Calculated properties

Sm2MnRu2RhSi4 (C222)
functional: r²SCAN
mean atomic volume: 16.8 Å^3/atom

LiAuO (I4/mmm)
functional: r²SCAN
mean atomic volume: 13.4 Å^3/atom

pyrite-type MnSe2 (Pa-3)
functional: r2SCAN+rVV10
mean atomic volume: 21.5 Å^3/atom
measured: volume 22.02 Å³/atom (diffraction)

Co2BeSi (Fm-3m)
functional: GGA-PBEsol
mean atomic volume: 9.3 Å^3/atom